Calculated properties

- In3AsSb2 (Imm2): PET-MAD-S 1.6 (machine-learned potential) Hill shear modulus 21.43 GPa, Hill Young's modulus EH 55.76 GPa, polycrystalline Poisson's ratio ν (Hill average) 0.301, empirically estimated Vickers hardness 3.236 GPa, aggregate compressional wave velocity VP 3.658 km/s, isotropic aggregate VS 1.952 km/s
- SrLaGaO4 (I4mm), +1.5% biaxial strain in the (110) plane: WC CBM effective mass 0.72 m0
- TiO2 (P3221): PBE density 2.208 g/cc, average nearest-neighbor distance 1.817 Å, lattice constant a 5.743 Å, c 6.310 Å, mean distance between the titanium site and the 4 closest atoms 1.818 Å [expt.: TiO2 (rutile, P42/mnm): density 4260 kg/m³, or 4.26 g/cm³ (298 K)]
- beta-MoSi2, +3.6% biaxial strain in the (0001) plane: TPSS (remark: doubtful: the gap is so narrow that the bands may be crossed or inverted) computed electronic band gap 0.14 eV
- TiMoN2 (P4/mmm): PET-OMAD-S (machine-learned potential) (remark: without LO-TO splitting) highest-frequency Γ mode without LO–TO splitting 563 cm-1
- WSeTe, sheet: r2SCAN (remark: doubtful) VBM depth below vacuum 5.50 eV
- RuWCrN3 (P3m1): r2SCAN mean distance between the ruthenium site and the 6 closest atoms 2.325 Å
- Si4GeSn3 (P2): PBE near-Fermi-level density of states (DOS, window half-width ≈ 0.2 eV) 0.030 states/eV per atom
- Hf2Zr2C3N (R-3m), +1% biaxial strain in the (0001) plane: PBEsol volume per atom 12.5 Å3/atom
- B6N5As (R32), at 4.5 GPa: rev-vdW-DF2 CBM effective mass 0.62 m0
- BaCdAsF (P4/nmm): LDA lattice constant a 4.333 Å, c 9.246 Å, density 6.576 g/cc, average nearest-neighbor distance 2.668 Å [expt.: a = 4.401 Å (powder)]
- AuSbSn2O6 (Pmm2): HSE06@PBE computed minimum direct energy gap 2.155 eV
- MnN (P63/mmc): PBEsol (remark: not the ground state) near-Fermi-level density of states (DOS, window half-width ≈ 0.2 eV) 0.918 states/eV per atom, average electron speed at the Fermi level 2.195 10⁵ m/s, spin polarisation near the Fermi level 27.19 %, maximum local spin moment 1.550 μ_B, total energy per atom referenced to the wurtzite (B4) structure -49.35 meV atom⁻¹ [expt.: MnN (theta-MnN, tetragonally distorted NaCl type, I4/mmm): ordered moment 3.3 μB (for Mn, 300 K, neutron powder diffraction)]
- ErCoAgB2 (I-4m2): MACE-MPA-0 (machine-learned potential) Hill shear modulus 27.35 GPa, Hill Young's modulus EH 76.96 GPa, c11 200.6 GPa, c12 115.8 GPa, c13 95.05 GPa, c33 225.8 GPa
- Ga2PAs (Pmn21), -1% biaxial strain in the (001) plane: PBEsol (remark: without LO-TO splitting) highest-frequency Γ mode without LO–TO splitting 370 cm-1
- LiZnB2 (P-6m2): PBE (remark: without LO-TO splitting) highest-frequency Γ mode without LO–TO splitting 1291 cm-1
- W2Se3Te (P3m1), at 4 GPa: LDA CBM effective mass 0.42 m0
- ordered In0.4Ga0.4Al0.2N (I-4m2): PET-OMAD-S (machine-learned potential) Hill shear modulus 74.53 GPa, Hill Young's modulus EH 193.8 GPa, c11 287.1 GPa, c12 63.42 GPa, c13 132.4 GPa, c33 220.5 GPa
- Na2SeO (P-6m2): PET-MAD-S 1.6 (machine-learned potential) volume per atom 18.8 Å3/atom
- PdNiSi2 (P21/m): rSCAN near-Fermi-level density of states (DOS, window half-width ≈ 0.2 eV) 0.291 states/eV per atom
- Mg2CuO3 (Immm), +0.8% uniaxial strain along [010]: PBE total magnetic moment per atom 0.16 μB per atom
- Ca2BVO6 (R3): PET-OMat-S (machine-learned potential) volume per atom 12.0 Å3/atom
- cubic perovskite CsCdF3 (Pm-3m), -2% uniaxial strain along [110]: PBE volume per atom 18.7 Å3/atom
- CuBiO2 (Pnma): PBE computed minimum direct energy gap 0.570 eV